{"formula": "(10-10)-oriented wurtzite InSb surface", "sg": "P63mc, #186", "case": "thickness t = 8.0 Å", "xc": "HSE06 hybrid DFT", "ionization energy [eV]": 4.93, "expt.": "InSb (F-43m): ionisation energy = 4.77 eV"}
{"formula": "ordered Hf0.75Zr0.25Se2", "case": "freestanding sheet", "xc": "DFT (PBE)", "ionization energy [eV]": 5.58}
{"formula": "Hf3SnSe2S6", "case": "neutral vacancy on the Se sublattice in a sheet, 36-site supercell", "xc": "DFT (PBEsol)", "ionization energy [eV]": 6.02}
{"formula": "monoclinic BiSbSe2Te", "sg": "P2/m, #10", "case": "freestanding sheet, 1-layer-thick film", "xc": "HSE06@PBE", "ionization energy [eV]": 5.84}
{"formula": "tetragonal CdCl2", "sg": "P-4m2, #115", "case": "freestanding sheet, 4 ML", "xc": "HSE06@PBE", "ionization energy [eV]": 8.81}
{"formula": "(010)-oriented monoclinic ordered Cd0.5Zn0.5Se surface", "sg": "Cm, #8", "case": "thickness t = 4.1 Å", "xc": "DFT (PBEsol)", "ionization energy [eV]": 5.95}
{"formula": "(100)-oriented orthorhombic ordered AlP0.6As0.4 surface", "sg": "Imm2, #44", "case": "thickness t = 7.9 Å", "xc": "DFT (PBEsol)", "ionization energy [eV]": 5.62}
{"formula": "rhombohedral Bi2Te3", "sg": "R-3m", "case": "sheet, 1 layer", "xc": "HSE06 hybrid DFT", "ionization energy [eV]": 5.77, "expt.": "Bi2Te3 (R-3m): ionisation energy = 5.3 eV (photoemission threshold)"}
{"formula": "(001)-oriented orthorhombic Ti3O5 surface", "sg": "Cmcm, #63", "case": "thickness t = 4.9 Å", "xc": "DFT (PBE)", "ionization energy [eV]": 4.50}
{"formula": "Cd3HgZnTe5", "sg": "Cm", "case": "(010) surface, 6.8 Å film", "xc": "PBE+D3(BJ)", "ionization energy [eV]": 5.08}
{"formula": "(10-10)-oriented trigonal Sn3SeTe2 surface", "sg": "P-3m1, #164", "case": "thickness t = 11.3 Å", "xc": "DFT-LDA", "ionization energy [eV]": 4.54}
{"formula": "(110)-oriented rock-salt PbSe surface", "case": "thickness t = 8.6 Å", "xc": "DFT (PBEsol)", "ionization energy [eV]": 4.76}
{"formula": "hexagonal ordered GaSe0.5S0.5", "sg": "P63mc, #186", "case": "freestanding sheet, 2 ML", "xc": "DFT-LDA", "remark": "doubtful", "ionization energy [eV]": 5.68}
{"formula": "(111)-oriented cubic Cs2SnI6 surface", "sg": "Fm-3m, #225", "case": "thickness t = 20.0 Å", "xc": "PBE+D3(BJ)", "ionization energy [eV]": 5.56, "expt.": "Cs2SnI6 (Fm-3m): ionisation energy = 5.94 eV (powder, 300 K, UPS)"}
{"formula": "rhombohedral Sb2Te3", "sg": "R-3m, #166", "case": "freestanding sheet, 3 ML", "xc": "PBEsol+D3", "ionization energy [eV]": 4.48}
{"formula": "(11-20)-oriented trigonal Ga3PAs2 surface", "sg": "P3m1, #156", "case": "thickness t = 5.9 Å", "xc": "DFT (PBE)", "ionization energy [eV]": 5.01}
{"formula": "(001)-oriented monoclinic InScO3 surface", "sg": "C2/m, #12", "case": "thickness t = 13.1 Å", "xc": "optB88-vdW", "ionization energy [eV]": 6.83}
{"formula": "HfZrS2Se2", "case": "sheet", "xc": "DFT (PBEsol)", "ionization energy [eV]": 5.72}
{"formula": "(110)-oriented tetragonal ordered Mg0.5Cd0.25Zn0.25O surface", "sg": "P4mm, #99", "case": "thickness t = 11.0 Å", "xc": "DFT (PBEsol)", "ionization energy [eV]": 4.65}
{"formula": "(100)-oriented tetragonal Li2CaSiO4 surface", "sg": "I-42m, #121", "case": "thickness t = 5.0 Å", "xc": "BLYP+D3(BJ)", "ionization energy [eV]": 6.35}
{"formula": "monoclinic BiSbTe3", "sg": "P21/m, #11", "case": "freestanding sheet, 1-layer-thick film", "xc": "PBEsol+D3", "ionization energy [eV]": 5.13}
{"formula": "InI", "case": "film with its surfaces parallel to the (001) planes, thickness t ≈ 12 Å", "xc": "RPBE+D3", "ionization energy [eV]": 4.81}
{"formula": "(111)-oriented Ge surface", "case": "slab thickness 9.9 Å, H-passivated", "xc": "DFT-LDA", "ionization energy [eV]": 4.03}
{"formula": "(110)-oriented tetragonal CuInTe2 surface", "sg": "I-42d, #122", "case": "thickness t = 6.5 Å", "xc": "DFT (PBEsol)", "ionization energy [eV]": 4.64}
{"formula": "(11-20)-oriented rhombohedral Mg2LaTaO6 surface", "sg": "R-3, #148", "case": "thickness t = 11.1 Å", "xc": "DFT (PBEsol)", "ionization energy [eV]": 5.79}
{"formula": "wurtzite SiGe", "sg": "P63mc", "case": "(10-10) surface, 16.9 Å film, hydrogen-capped", "xc": "DFT (PBEsol)", "ionization energy [eV]": 4.26}
{"formula": "orthorhombic ordered GeS0.5Se0.5", "sg": "Pmc21, #26", "case": "freestanding sheet, 1-layer-thick film", "xc": "r2SCAN+rVV10", "ionization energy [eV]": 4.77, "expt.": "GeS0.5Se0.5 (alloy, Pnma): ionisation energy = 5.6 eV (XPS)"}
{"formula": "Cs2PdI2F4", "sg": "C2/m", "case": "(100) surface, 4.4 Å film", "xc": "DFT (PBE)", "ionization energy [eV]": 5.32}
{"formula": "(100)-oriented tetragonal In3NAs2 surface", "sg": "I-4m2, #119", "case": "thickness t = 4.1 Å", "xc": "r2SCAN meta-GGA", "ionization energy [eV]": 4.82}
{"formula": "(11-20)-oriented trigonal ordered HgSe0.5Te0.5 surface", "sg": "P3m1, #156", "case": "thickness t = 6.7 Å", "xc": "PBE+D3(BJ)", "ionization energy [eV]": 5.24}
{"formula": "AlP", "case": "freestanding sheet", "xc": "DFT (PBEsol)", "ionization energy [eV]": 5.41}
{"formula": "(001)-oriented pyrite FeS2 surface", "case": "thickness t = 10.6 Å", "xc": "DFT (PBE)", "remark": "doubtful", "ionization energy [eV]": 4.97}